DFT results

| crystal | space group | case | theory | remark | V/N [Å^3/atom] | measured |
|---|---|---|---|---|---|---|
| Ba<sub>2</sub>BiPO<sub>2</sub>Te<sub>3</sub> | Cm | - | MACE-MPA-0 (machine-learned potential) | - | 31.3 | - |
| Ti<sub>4</sub>Mn<sub>3</sub>Pd | P4/mmm | uniaxial [110] strain of -1.6% | DFT (PBEsol) | - | 13.2 | - |
| ordered ZnTe<sub>0.25</sub>S<sub>0.25</sub>Se<sub>0.5</sub> | Cm | uniaxial [010] strain of -1.2% | Stillinger-Weber (force field) | - | 23.5 | - |
| La<sub>4</sub>IrO<sub>7</sub> | C2/m | - | r2SCAN meta-GGA | - | 15.5 | - |
| TlCaSbBr<sub>6</sub> | P312 | - | DFT (PBEsol) | - | 35.9 | - |
| PtCo<sub>3</sub>Al<sub>4</sub> | Im-3m | - | r2SCAN meta-GGA | - | 12.3 | - |
| Sr2ZnPAs | Cmc21 | - | r2SCAN meta-GGA | - | 26.3 | - |
| C<sub>12</sub>H<sub>4</sub>F<sub>4</sub>I<sub>2</sub>O<sub>2</sub> | P-1 | - | DFT-LDA | doubtful: the cell isn't fully relaxed | 12.6 | volume 14.75 Å³/atom (296 K, diffraction) |
| Ag<sub>2</sub>CdSiSe<sub>3</sub>Te | Cm | under 0.5 GPa pressure | DFT (PBEsol) | - | 26.0 | - |
| SrCoPdO<sub>6</sub> | P-31m | - | PET-OMat-S (machine-learned potential) | - | 13.4 | - |
| Cr3Os | Pm-3n | - | MACE-MPA-0 (machine-learned potential) | - | 12.3 | volume 12.79 Å³/atom (diffraction) |
| monoclinic NiWO<sub>4</sub> | - | uniaxial [010] strain of +1.5% | HSE06 hybrid DFT | - | 10.8 | unstrained NiWO4 (P2/c): volume 10.65 Å³/atom (diffraction) |
| W<sub>3</sub>CrB<sub>4</sub> | Imm2 | uniaxial [100] strain of +0.75% | DFT (PBEsol) | - | 9.8 | - |
| TaNiPt | C2/m | under 6 GPa pressure | DFT (PBEsol) | - | 14.2 | - |
| Au3GeS4 | Pmn21 | - | r2SCAN meta-GGA | - | 21.6 | - |
| ordered Rb<sub>0.25</sub>K<sub>0.75</sub>I | Cmmm | - | DFT (PBEsol) | - | 44.5 | - |